First-principles data

* silver gadolinium sulfide (AgGdS₂) (I4₁md): r2SCAN+rVV10 magnetization M 0.00 μB/atom
* rubidium beryllium phosphide (RbBeP) (Cmcm): HSE06 theoretical min. direct gap 2.03 eV
* CoGa₃ intermetallic (P4₂/mnm): PBE formation energy per atom -0.26 eV atom⁻¹; vs observed: formation enthalpy = -117.6 kJ/mol (powder, 298 K, direct synthesis calorimetry)
* Ba₃Sn₃O₈(OH)₂ (Pm): r2SCAN+rVV10 crystal density 6.41 g/cm^3, energy relative to the most stable decomposition products 72 meV atom⁻¹, cohesive energy E_c 5.04 eV atom⁻¹
* sodium nickel phosphide (NaNi₂P) (P6₃/mmc): r²SCAN volume per atom 16.0 Å3/atom
* BaFeO2 (Cmcm): r2SCAN+U formation energy per atom -2.21 eV atom⁻¹
* lithium aluminum titanium oxide (LiAlTiO₄) (Imma): GW (G₀W₀@r2SCAN) theoretical electronic band gap 5.24 eV
* K2CrO3 (C2/c): r2SCAN+U (remark: the magnetic order is undecided) site magnetic moment (max.) 1.57 Bohr magnetons, magnetisation μ_0M 0.25 T, energy change from FM to the most stable non-FM ordering 0.0 meV per magnetic atom
* cesium lithium gallium phosphide (Cs₂LiGaP₂) (Ibam): rev-vdW-DF2 volume per atom 26.9 Å3/atom
* ThMn6Sn6 (Immm): r2SCAN+rVV10 magnetization M 1.57 μB/atom
* Li2ReO3 (C2/m): r2SCAN linear response spin-wave bandwidth (linear response) 445 meV, Weiss temperature from linear-response exchange parameters -1026 K, spin-wave velocity (linear response) 166.0 km/s
* Al₂O₂BrCl (Pm): HSE06 theoretical electronic band gap 4.76 eV
* SiO₂ (silicon(IV) oxide) (I4₁32): PBE crystal density 1.24 g/cm^3, energy relative to the most stable decomposition products 160 meV atom⁻¹, cohesive energy E_c 6.23 eV atom⁻¹; vs observed: SiO2 (amorphous, silica glass): cohesive energy = 6.42 eV per atom (mean atomisation enthalpy); SiO2 (hexagonal): density = 2650 kg/m³ (298 K)
* KSi₂O₂F₅ (C2): PBE volume per atom 17.1 Å3/atom
* Ba₂MnSbO₆ (I4/mmm): r2SCAN+U+rVV10 site magnetic moment (max.) 3.38 Bohr magnetons, magnetisation μ_0M 0.35 T, energy change from FM to the most stable non-FM ordering 14 meV per magnetic atom
* Cs₃Fe₄(PO₄)₄ (P1): r²SCAN crystal density 3.57 g/cm^3, energy relative to the most stable decomposition products 36 meV atom⁻¹, N(E_F) 0.54 per eV per atom
* RbSr2Tl (Fm-3m): r²SCAN crystal density 4.81 g/cm^3, energy relative to the most stable decomposition products 180 meV atom⁻¹, cohesive energy E_c 1.73 eV atom⁻¹
* nickel cobalt oxide (NiCo₂O₃) (P-3m1), transition: Néel: r2SCAN+U fit to orders, Monte Carlo antiferromagnetic ordering temperature T_N by total-energy mapping 305 K
* copper cobalt sulfide (CuCo₂S₃) (Imm2): r²SCAN magnetization M 0.00 μB/atom
* lanthanum titanium antimonide (La₃TiSb₅) (P6₃/mcm): HSE06 theoretical electronic band gap 0.00 eV
* alpha-molybdic oxide (Pnma): r2SCAN+U crystal density 4.61 g/cm^3, energy relative to the most stable decomposition products 29 meV atom⁻¹; vs observed: density = 4.692 g/cm³ (molybdite, orthorhombic, 294 K)
* Sr₃Hg intermetallic (Pnma): PBE volume per atom 44.7 Å3/atom
* rubidium indium aluminum hydride (Rb₂InAlH₄) (Pmma): DD-RSH-CAM with spin-orbit coupling theoretical DD-RSH-CAM minimum direct gap minus fundamental gap 0.00 eV
* LiPt (R-3m): r²SCAN volume per atom 13.6 Å3/atom; vs observed: LiPt (P-6m2): volume = 13.62 Å³/atom (diffraction)